Simulation summary

[LDA] rock-salt silver(I) bromide in Fm-3m: bulk modulus B_0 = 63 GPa [observed: bulk modulus 40.5 GPa]
[RPBE] inverse spinel magnesium ferrite in Imma: bulk modulus B_0 = 147 GPa [observed: MgFe2O4 (spinel, Fd-3m): bulk modulus 170.5 GPa (300 K, powder XRD equation of state)]
[revPBE, Reuss's bound, as under hydrostatic pressure] barium manganese fluoride in Cmc21: bulk modulus B_0 = 45 GPa
[vdW-DF-cx] monazite lanthanum orthophosphate: bulk modulus B_0 = 115 GPa [observed: bulk modulus 99 GPa (monazite)]
[r2SCAN] dhcp lanthanum: bulk modulus B_0 = 23 GPa [observed: bulk modulus 27.9 GPa (α, 298 K)]
[revPBE+D3] hcp scandium in P63/mmc: bulk modulus B_0 = 58 GPa [observed: bulk modulus 56.6 GPa (hexagonal)]
[MS2] CoF2 in P42/mnm: bulk modulus B_0 = 107 GPa [observed: bulk modulus 110.41 GPa (rutile, 298 K, adiabatic, Hill average from single-crystal elastic constants, ultrasonic pulse)]
[rVV10] Al2Mn3Si3O12 in Ia-3d: bulk modulus B_0 = 162 GPa [observed: bulk modulus 172.3 GPa (spessartine, from measured single-crystal elastic constants)]
[HSE06+D3] VNaSi2O6 pyroxene: bulk modulus B_0 = 129 GPa [observed: bulk modulus 114.7 GPa (single crystal, single-crystal XRD in diamond-anvil cell to 11 GPa)]
[r2SCAN+D3] perovskite KMgF3 in Pm-3m: bulk modulus B_0 = 81 GPa [observed: bulk modulus 75.6 GPa (perovskite, single crystal, 298 K, adiabatic, ultrasonic pulse)]
[revPBE, Reuss's bound, as under hydrostatic pressure] lithium azide in C2/m: bulk modulus B_0 = 26 GPa [observed: bulk modulus 19.1 GPa (equation of state)]
[rev-vdW-DF2] skutterudite Os4CeP12: bulk modulus B_0 = 178 GPa [observed: bulk modulus 150 GPa (filled skutterudite, LaFe4P12 type, x-ray diffraction)]
[BEEF-vdW] Nb2CAs MAX phase in P63/mmc: bulk modulus B_0 = 201 GPa [observed: bulk modulus 224 GPa (MAX phase)]
[HSEsol, Reuss's bound, as under hydrostatic pressure] palladium cobaltate delafossite: bulk modulus B_0 = 247 GPa [observed: bulk modulus 224 GPa (delafossite, 3rd-order Birch-Murnaghan fit, high-pressure XRD)]
[LAK] BeTe in F-43m: bulk modulus B_0 = 57 GPa [observed: bulk modulus 66.8 GPa]
[r2SCANh] fcc calcium in Fm-3m: bulk modulus B_0 = 18 GPa [observed: bulk modulus 17.6 GPa]